Simulation summary

We ran vdW-DF-C09 on AgNi3Al4 (space group P4/mmm, No. 123) and found that its calculated E_gap is 0.00 eV.
We ran GW (G0W0 from PBE) on β-H2CdO2 and found that its calculated E_gap is 3.44 eV. Measurements on H2CdO2 (P-3m1) find a band gap of 4.45 eV (nanostructure, 40 nm, optical absorption).
We ran PBE+D3(BJ) on Cd2SeTe (space group P3m1) and found that its calculated E_gap is 0.19 eV.
We ran HSEsol on LiMgPO4 (space group Pnma) (on the lattice of LiMnPO4) and found that its calculated E_gap is 7.00 eV.
When CuPt-ordered InGaP2 (space group R3m) is calculated with HSE06@PBE, the calculated E_gap is 1.44 eV. Measurements on it find a band gap of 1.85 eV (CuPt-ordered, 298 K, ordered alloy, smallest gap observed).
When Li2TiWO6 (space group R3) (at 9 GPa) is calculated with HSEsol, the calculated E_gap is 4.95 eV.
We ran r²SCAN on Cd2TiSiO6 (space group Fm-3m, No. 225) and found that its calculated E_gap is 1.16 eV.
When lithium cuprate (space group Immm, No. 71) is calculated with rSCAN, the calculated E_gap is 0.71 eV.
When Sn2GeSe6 (space group C2/m) (+2.4% biaxial strain in the (001) plane) is calculated with LDA, the calculated E_gap is 0.00 eV.
When Cd4Se2STe (space group Pmm2) (+3% uniaxial strain along [100]) is calculated with HSE06@PBE, the calculated E_gap is 1.21 eV.
When ordered PbS0.5Se0.5 (space group C2/m, No. 12) is calculated with SCAN, the calculated E_gap is 0.51 eV. In the lab, PbS0.5Se0.5 (alloy, Fm-3m) shows a band gap of 0.33 eV (300 K).
When Mg3SSe2 (space group Imm2, No. 44) is calculated with PBE+D3(BJ), the calculated E_gap is 2.75 eV.
When Al5BN6 (space group P3m1, No. 156) is calculated with PBE0@PBE, the calculated E_gap is 6.24 eV.
When SnMgO2 (space group P4mm, No. 99) is calculated with HSE06@PBE, the calculated E_gap is 2.23 eV.
We ran r²SCAN on yttrium monochloride (space group R-3m, No. 166) and found that its calculated E_gap is 0.00 eV.
When Zn2Al2O5 (space group P63/mmc, No. 194) (pressurized to 4 GPa) is calculated with HSE, the calculated E_gap is 3.97 eV.